Computed values

ordered Sn1.5Si1.5Pb (space group Amm2) (pressurized to 3 GPa) was studied in DFT-LDA (remark: without LO-TO splitting), where its maximum zone-center phonon frequency (no LO-TO splitting) equals 428 cm^-1.
Within GGA-PBEsol, Sn2TiO4 (space group P42/mbc) is found to have a formation energy per atom of -2.1 eV atom⁻¹.
Within vdW-DF3-opt1, WRu3Al2 (space group P4/mmm) is found to have a calculated band gap of 0.0 eV.
Cd2Be3S3Se2 (space group Imm2) was studied in HSEsol, where its calculated minimum direct band gap equals 2.766 eV.
ZrTi2Se6 (space group R-3) (+3% (0001) biaxial strain) was studied in HSE06+D3(BJ) (remark: doubtful: the gap is so narrow that the bands may be crossed or inverted), where its calculated minimum direct band gap equals 0.617 eV.
Within r²SCAN-L, InGaAl4N3P3 (space group Cm) (uniaxially strained by -1.5% along [100]) is found to have a calculated minimum direct band gap of 0.763 eV.
W3Ti (space group Fm-3m) was studied in EAM (force field), where its atomic volume equals 16 Å3/atom.
Zr6WPt (space group I4/mmm) (pressurized to 4.5 GPa) was studied in DFT-LDA, where its calculated band gap equals 0.0 eV.
In5Ga2Sb7 (space group I-4m2) was studied in SG4, where its calculated band gap equals 0.0 eV.
Within r²SCAN+rVV10, NiSnSeS2 (space group C2/m) is found to have an electron effective mass of 0.42 m_e.
Within GGA-PBEsol, K2AgSbO4 (space group I-4) (+1% biaxial strain in the (001) plane) (remark: doubtful) is found to have an average electronic part of the relative permittivity of 3.924 and a directionally averaged long-wavelength refractive index of 1.981.
Within r²SCAN, ordered Hf0.5Ti0.5B2 (space group Immm) is found to have an electronic density of states near the Fermi level (within about 0.2 eV) of 0.123 states/eV per atom, an unscreened plasma energy averaged over polarisation directions of 4.148 eV and a direction-averaged ρλ of 22.32 10⁻¹⁶ Ω m².
Zr2RuSi2 (space group Immm) was studied in GGA-PBEsol, where its electronic density of states near the Fermi level (within about 0.2 eV) equals 0.568 states/eV per atom.
Within r²SCAN+rVV10, NbGa3 (space group I4/mmm) (-0.8% uniaxial strain along [001]) is found to have a calculated band gap of 0.0 eV.
Within r²SCAN, SrAuSb (space group P-6m2) (+1.6% strain along the [11-20] axis, no transverse cell relaxation) is found to have an average nearest-neighbor distance of 2.982 Å, a shortest center-to-vertex distance in the Au coordination polyhedron of 2.734 Å and a distance from gold to the furthest atom in its first coordination sphere of 2.745 Å.
monoclinic Cu2SiS3 (space group Cc) (uniaxially strained by +3.6% along [001]) was studied in r²SCAN, where its calculated minimum direct band gap equals 1.286 eV. When unstrained Cu2SiS3 (Cc) is measured, the band gap is 2.56 eV (powder).
Within PBEsol+D3, Ag2GaBO4 (space group I-4) (remark: without LO-TO splitting) is found to have a maximum zone-center phonon frequency (no LO-TO splitting) of 882 cm^-1.
Within PET-OMat-S (machine-learned potential), MgRh5 (space group R32) (-2.4% (0001) biaxial strain) is found to have a lowest q = 0 optical phonon frequency ν_opt (minus sign if imaginary) of 116.1 cm^-1.
AlP2 (space group P6/mmm) was studied in r²SCAN+D3(BJ), where its electronic density of states near the Fermi level (within about 0.2 eV) equals 0.391 states/eV per atom and its mean Fermi velocity ⟨vF⟩ equals 12.35 10⁵ m/s.
BaPdZn2 (space group R-3m) (+1.2% (0001) biaxial strain) was studied in r²SCAN, where its calculated band gap equals 0.0 eV.
Within GGA-PBEsol, ordered Ta0.5Nb1.5Ni (space group Amm2) (-2.4% (100) biaxial strain) (remark: without LO-TO splitting) is found to have a maximum zone-center phonon frequency (no LO-TO splitting) of 267 cm^-1.
CsO2F2 (space group C2/m) (on the lattice of RbO2F2) was studied in PBEsol+D3(BJ), where its electronic density of states near the Fermi level (within about 0.2 eV) equals 0.841 states/eV per atom.
MgHg2Se2Te (space group Imm2) was studied in GGA-PBEsol, where its formation energy per atom equals -0.5 eV atom⁻¹.
TlCd2BO3BrCl (space group R3) was studied in rSCAN (remark: doubtful: it includes the strain energy of another functional's geometry), where its formation energy per atom equals -1.6 eV atom⁻¹.
Within r²SCAN, Y4In3GaSe2 (space group Pm) is found to have a lattice parameter a of 7.530 Å, a b lattice parameter of 4.339 Å, a lattice parameter c of 8.081 Å, a calculated density of 6.137 g/cm³, an average nearest-neighbor distance of 2.830 Å and an angle β between the conventional lattice vectors a and c of 108.1 deg.
Within HSE, MnCo5Sb (space group P4/mmm) is found to have an electronic density of states near the Fermi level (within about 0.2 eV) of 0.376 states/eV per atom, an electron spin polarization in an energy window around EF of -20.09 % and a maximum local spin moment of 3.979 μB.
InAl3Sb3As (space group P3m1) was studied in DFT-LDA (remark: without LO-TO splitting), where its maximum zone-center phonon frequency (no LO-TO splitting) equals 353 cm^-1.
Ca2AuSn (space group P4/mmm) was studied in PET-OMAD-S (machine-learned potential), where its bulk modulus equals 47 GPa.
ordered CdSe0.6Te0.4 (space group R3m) (uniaxially strained by +0.75% along [0001]) was studied in r²SCAN, where its atomic volume equals 31 Å3/atom.
Within HSE, SnSiC (space group P-3m1) (+3% strain along the [1-100] axis, no transverse cell relaxation) (remark: without LO-TO splitting) is found to have a maximum zone-center phonon frequency (no LO-TO splitting) of 877 cm^-1.
Within PET-OMAD-S (machine-learned potential), Cu2InGaS4 (space group I-4) (uniaxially strained by -1.5% along [110]) is found to have an E_strain of 1.081 meV/atom and a uniaxial stress σ (positive in tension) of -1.169 GPa.
NbCoRuSi2 (space group I-4m2) was studied in HSE (remark: doubtful: the cells may be in different spin or electronic states, so their differences needn't come from the stated change), where its electronic density of states near the Fermi level (within about 0.2 eV) equals 0.385 states/eV per atom.